Calculated properties

compound  space group  system  functional  remark  result  experiment
TiW  Cmmm  -  PW91  -  volume 16.1 Å³/atom  -
Mg2Zn3S4Se  R3m  -  DFT-r2SCAN  -  calculated smallest direct gap 2.300 eV  -
PbSiGe2  R3m  -2% uniaxial strain along [1-100]  LAK  -  density of states within about 0.2 eV of the Fermi level 0.103 states/eV per atom  -
Hf3NbO8  Pm-3m  -3% biaxial strain in the (001) plane  PET-OMat-S (machine-learned potential)  -  energy relative to the unstrained cell 39.39 meV/atom; mean in-plane stress, positive in tension -20.10 GPa  -
NaFeN  P6_3mc  +1% biaxial strain in the (10-10) plane, other dimensions held  GW (G0W0@LDA)  -  calculated smallest direct gap 0.703 eV  -
ordered SnSe0.5Te1.5  Imm2  -  DFT-PBE  -  density of states within about 0.4 eV of the Fermi level 0.299 states/eV per atom  -
SnPtS2Se2  -  atomically thin sheet, +1.2% biaxial strain in its plane  DFT-PBE  doubtful  electron affinity 5.05 eV  -
KGaSiO4  P6_3  -  DFT (LDA)  -  volume 14.0 Å³/atom  -
alpha-ZnAl2S4  -  on the lattice of ZnCr2S4  RPBE  -  calculated band gap 2.57 eV  unstrained ZnAl2S4 (spinel, Fd-3m): band gap = 3.42 eV
Cd6Te5Se  P31m  +2.4% biaxial strain in the (0001) plane, other dimensions held  DFT-PBE  -  hole mass (harmonic mean over directions) 0.125 m_e; energy relative to the unstrained cell 8.999 meV/atom; mean in-plane stress, positive in tension 1.816 GPa  -
MnCoPtNi  Pmm2  +1% biaxial strain in the (100) plane  TPSS  -  density of states within about 0.2 eV of the Fermi level 0.821 states/eV per atom; mean Fermi velocity 2.989 10⁵ m/s; spin polarisation near the Fermi level -29.71 %; largest spin moment on one atom 3.334 μB  -
Ru  -  -2.4% biaxial strain in the (10-10) plane  GFN1-xTB (tight binding)  -  volume 13.6 Å³/atom  unstrained Ru (P63/mmc): volume = 13.55 Å³/atom (diffraction)
BaPbTiSnO6  Aem2  -  revPBE  doubtful: it includes the strain energy of another functional's geometry  formation energy -2.05 eV/atom  -
HfZrTi2O8  Cmm2  -  DFT-PBE  -  lattice constant a 6.732 Å; lattice constant b 6.746 Å; lattice constant c 6.224 Å; density 5.798 g/cm³; mean distance to the nearest neighbour 1.987 Å  -
Bi3Te2O  P-3m1  -  PBE+D3(BJ)  -  density 8.966 g/cm³; mean distance to the nearest neighbour 2.857 Å; lattice constant a 4.078 Å; lattice constant c 23.10 Å; mean distance from the O site to its 3 nearest neighbours 2.369 Å  -
AuMg  P6_3/mmc  -  DFT-PBE  -  volume 21.3 Å³/atom  AuMg (Pm-3m): volume = 17.31 Å³/atom (diffraction)
Fe3PtNi2  C2/m  -  EAM (force field)  -  shear modulus (Hill average) 46.31 GPa; Young's modulus (Hill average) 126.8 GPa  -
B2 W0.5Mo0.5  Pm-3m  -3% uniaxial strain along [111]  DFT-PBE  -  density of states within about 0.2 eV of the Fermi level 0.528 states/eV per atom; energy relative to the unstrained cell 16.45 meV/atom; uniaxial stress, positive in tension -11.37 GPa  -
PtHgIn  P3m1  -  DFT-r2SCAN  -  density of states within about 0.2 eV of the Fermi level 0.361 states/eV per atom  -
PtRhCu2  R3m  -  DFT-PBEsol  -  density 13.58 g/cm³; mean distance to the nearest neighbour 2.551 Å; lattice constant a 2.659 Å; lattice constant c 25.48 Å; mean distance from the Rh site to its 12 nearest neighbours 2.668 Å  -
hexagonal LiZnSb  P63mc  -  PBE+D3  doubtful: the gap is so narrow that the bands may be inverted  hole mass (harmonic mean over directions) 0.116 m_e  -
YScN2  I4_1/amd  -  DFT-r2SCAN  -  volume 13.1 Å³/atom  -
In5P3Bi2  I-4m2  -  DFT-PBEsol  -  elastic constant C44 23.75 GPa; Poisson's ratio (Hill average) 0.320; longitudinal speed of sound in a polycrystal 3.613 km/s; transverse speed of sound in a polycrystal 1.857 km/s; elastic Debye temperature 199.5 K  -
WSSe  -  sheet, +4% uniaxial strain along a shortest lattice vector  DFT-r2SCAN  -  electron affinity 4.07 eV  -
CaAl2  I4/mmm  on the lattice of CaCd2  PET-OMat-S (machine-learned potential)  doubtful: it relaxed to a cell whose proportions differ from the given one's by over 8%; without LO-TO splitting  highest zone-center phonon 193 cm-1  -
cubic LaAlO3  Pm-3m  -  HSE06@PBE  -  calculated band gap 5.17 eV  LaAlO3 (R-3c): band gap = 5.6 eV (single crystal, optical measurement)
ordered CdSe0.2Te0.8  R3m  -  DFT-r2SCAN  -  formation energy -0.59 eV/atom  -
VMoC2  P4/mmm  -  DFT-PBE  -  volume 9.8 Å³/atom  -
VN  P63/mmc  -  DFT-PBEsol  -  density of states within about 0.2 eV of the Fermi level 0.388 states/eV per atom; mean Fermi velocity 2.789 10⁵ m/s; energy relative to the rocksalt structure -100.4 meV/atom  -
PbAl2SnO6  Imm2  -  DFT-PBE  -  density 7.152 g/cm³; mean distance to the nearest neighbour 1.975 Å; lattice constant a 5.540 Å; lattice constant b 7.586 Å; lattice constant c 5.258 Å; mean distance from the Sn site to its 5 nearest neighbours 2.123 Å  -
BaSrTi2O6  P4/mmm  -  DFT-PBEsol  doubtful: it includes the strain energy of another functional's geometry  formation energy -3.20 eV/atom  -
YSc2N3  Immm  -  mBJ  -  hole mass (harmonic mean over directions) 0.406 m_e  -